Calculated properties

At the HSE06+D3(BJ) level, Bi5SbS4Te5 (P3m1) shows a calculated widest gap near the Fermi level of 0.462 eV and a calculated gap between filled and empty levels of 0.462 eV.
According to r2SCANh, an Ag atom occupying a Zn lattice site (AgZn) in ZnO (zinc(II) oxide) (P3m1, No. 156) (1 out of 18) has a calculated widest gap near the Fermi level of 1.314 eV, a calculated gap between filled and empty levels of 0.000 eV, a net spin moment of the cell of 1 μB and a largest spin moment on one atom of 0.273 μB. Experimentally, undoped ZnO (phase not stated) has a band gap of 3.37 eV (bulk literature value).
At the LDA level, a Tl atom occupying a Cs lattice site (TlCs) in Cs₂SrF₄ (I4/mmm, No. 139) (1 out of 10) shows a calculated widest gap near the Fermi level of 4.994 eV and a calculated gap between filled and empty levels of 4.994 eV.
At the HSE level, Hf substituting for Ta in LiTaCoGa (F-43m) (1 in 8) shows a calculated widest gap near the Fermi level of 1.515 eV and a calculated gap between filled and empty levels of 0.000 eV.
At the HSEsol level, a neutral interstitial H atom (Hᵢ) in Ba₆S₅Te (C2/m, No. 12) (cell size N_atoms = 36) shows a calculated widest gap near the Fermi level of 1.256 eV, a calculated gap between filled and empty levels of 1.256 eV, a net spin moment of the cell of 1 μB and a largest spin moment on one atom of 0.275 μB.
At the HSE level, a neutral interstitial O atom (Oᵢ) in NaCuS (P6₃/mmc, No. 194) (cell size N_atoms = 24) shows a calculated widest gap near the Fermi level of 1.588 eV and a calculated gap between filled and empty levels of 1.588 eV.
At the B1WC level, BaAgBiSe₃ (P2₁/m, No. 11) shows a calculated widest gap near the Fermi level of 1.617 eV and a calculated gap between filled and empty levels of 1.617 eV.
At the r²SCAN level, a Ge atom occupying an In lattice site (GeIn) (site 1 of 7) in a sheet of In₇GaSe₅S₃ (1 out of 14) shows a calculated widest gap near the Fermi level of 1.438 eV and a calculated gap between filled and empty levels of 0.000 eV.
At the rev-vdW-DF2 level, a Pt atom occupying an Ag lattice site (PtAg) (site 1 of 2) in Ag₂SiS₃ (Cc, No. 9) (1 out of 12) shows a calculated widest gap near the Fermi level of 0.583 eV and a calculated gap between filled and empty levels of 0.200 eV.
At the GGA-PBEsol level, a Te atom occupying a S lattice site (TeS) (6-fold site) in BaMg₂S₃ (Immm, No. 71) (1 out of 27) shows a calculated widest gap near the Fermi level of 1.681 eV and a calculated gap between filled and empty levels of 1.681 eV.
According to HSE, a neutral vacancy on the Sn sublattice (VSn) in ZrSn₂O₆ (P3̄1m, No. 162) (cell size N_atoms = 27) has a calculated widest gap near the Fermi level of 2.579 eV, a calculated gap between filled and empty levels of 0.000 eV, a net spin moment of the cell of 4 μB and a largest spin moment on one atom of 0.431 μB.
At the r2SCAN+D3(BJ) level, a Zr atom occupying a Mg lattice site (ZrMg) in β-magnesium silicide (2.5% Zr doping) (remark: doubtful: the moment doesn't fit the electron count, so bands are partly filled on this k-mesh) shows a calculated widest gap near the Fermi level of 0.497 eV and a calculated gap between filled and empty levels of 0.000 eV. In experiments on undoped Mg2Si (cubic, Fm-3m), the band gap is 0.77 eV.
At the GGA-PBEsol level, P substituting for O (next to 1 Ca, 1 O and 2 Zr) in CaZr2TeO8 (Cmmm) (12.5% P) shows a calculated widest gap near the Fermi level of 1.075 eV and a calculated gap between filled and empty levels of 0.000 eV.
According to HSE, Ga6AlAs7 (R3) has a calculated widest gap near the Fermi level of 1.575 eV and a calculated gap between filled and empty levels of 1.575 eV.
According to DD-r2SCANH, a neutral F interstitial in RbLiSiF6 (P312) (27-atom cell) (remark: doubtful) has a calculated widest gap near the Fermi level of 9.584 eV.
According to DD-RSH-CAM, Rb₄CuSi₂O₇ (P1̄, No. 2) has a calculated widest gap near the Fermi level of 6.831 eV, a calculated gap between filled and empty levels of 6.831 eV and a largest spin moment on one atom of 0.837 μB.
According to r2SCANh, MgGaAlO₄ (C2/m, No. 12) has a calculated widest gap near the Fermi level of 5.502 eV and a calculated gap between filled and empty levels of 5.502 eV.
At the HSE06+D3(BJ) level, a Br atom occupying a Se lattice site (BrSe) (6-fold site) in Bi₈Se₃ (C2/m, No. 12) (1 out of 9) shows a calculated widest gap near the Fermi level of 0.212 eV and a calculated gap between filled and empty levels of 0.000 eV.
According to HSE, AgAuS₂ (P1̄, No. 2) has a calculated widest gap near the Fermi level of 0.627 eV and a calculated gap between filled and empty levels of 0.627 eV.
According to B3LYP, SrLa2HfO6 (R3) has a calculated widest gap near the Fermi level of 6.144 eV and a calculated gap between filled and empty levels of 6.144 eV.
According to HSE, Mg2C (Fm-3m) has a calculated widest gap near the Fermi level of 1.351 eV and a calculated gap between filled and empty levels of 1.351 eV.
At the mBEEF level, ZrSn4S4Se6 (P3m1) shows a calculated widest gap near the Fermi level of 0.854 eV and a calculated gap between filled and empty levels of 0.854 eV.
At the DD-RSH-CAM level, a P atom occupying a S lattice site (PS) (8-fold site) in Rb₆HgS₄ (P6₃mc, No. 186) (1 out of 16) (remark: doubtful) shows a calculated widest gap near the Fermi level of 2.501 eV.
According to GW (G0W0 from PBE), a P atom occupying a vanadium lattice site (P_V) in zircon scandium vanadate (1 out of 6) has a calculated widest gap near the Fermi level of 4.916 eV and a calculated gap between filled and empty levels of 4.916 eV. Experiment gives undoped ScVO4 (I41/amd) an optical gap of 3.49 eV (77 K, lowest band of the luminescence excitation spectrum).